Y2Mo2C3 (No. 12) by r2SCAN → elongation of the equilibrium shape 1.2, flatness of the equilibrium shape 1, share of the equilibrium shape on its main form of face 54 %, mean surface energy of the equilibrium shape 1.793 J/m², formation energy of a 5 nm particle -0.218 eV per atom, sphericity of the equilibrium shape 0.87
La3Co2Al3 (No. 12) by r2SCAN → net magnetic moment 0.00 μB per atom
ScTi2N2 (R-3m), (01-15) surface by r2SCAN (remark: on (01−15), next to Ti) → barrier to splitting adsorbed NH3 in r2SCAN 0.29 eV, transition-state energy for splitting NH3 in r2SCAN -0.608 eV, energy of NH3's fragments side by side in r2SCAN -3.39 eV
Li12Fe3Sn(HPO4)4(PO4)4 (No. 2) by r2SCAN+U (remark: the magnetic order is undecided) → largest atomic moment 3.52 μB, magnetisation 0.08 T, lead of parallel spins over the best other order 0.0 meV per magnetic atom
La12Y11AlO24(O2)12 (No. 8) by HSE06 → calculated band gap 5.13 eV
(11-1)-oriented Sr8MnHf7N16 surface (No. 12) by r2SCAN → surface energy 1.09 J/m²
TiGeO4 (Cmmm) by HSE06 → calculated least direct gap 2.90 eV, calculated band gap with spin-orbit coupling 2.90 eV
Pb2PtO4 (Pbam) by r2SCAN+rVV10 → volume 15.8 Å³ per atom [experiment: volume = 16.30 Å³/atom (diffraction)]
(103)-oriented SmNi2P2 surface (No. 139), spin-restricted by r2SCAN → work function 3.80 eV
(102)-oriented CaAgBi2 surface (No. 129) by r2SCAN+rVV10 (remark: perhaps lowered by a distortion) → surface energy 0.63 J/m²
Ta6Cr3Co3C2 (No. 44) by r2SCAN → density 12.91 g/cm³, energy above competing phases 75 meV/atom, cohesive energy 6.54 eV/atom, states at Fermi level 0.72 per eV per atom
ordered PbHf0.5Zr0.5O3 (No. 146) by r2SCAN → formation energy -2.74 eV per atom
NaSc4S5 (No. 71) by r2SCAN → bulk modulus 89 GPa
Pb8Ge7VF48 (P-1) by r2SCAN → bulk modulus 19 GPa
Zr5Sn3O (No. 193) by PBEsol → net magnetic moment 0.00 μB per atom
Sc2MgHf (No. 187) by a learned potential, on slabs that it relaxed and DFT didn't → mean surface energy of the equilibrium shape, from slabs that a learned potential relaxed and DFT didn't 1.33 J/m², share of the equilibrium shape on its main form of face, from slabs that a learned potential relaxed and DFT didn't 23 %, flatness of the equilibrium shape, from slabs that a learned potential relaxed and DFT didn't 1.16, elongation of the equilibrium shape, from slabs that a learned potential relaxed and DFT didn't 1, sphericity of the equilibrium shape, from slabs that a learned potential relaxed and DFT didn't 0.96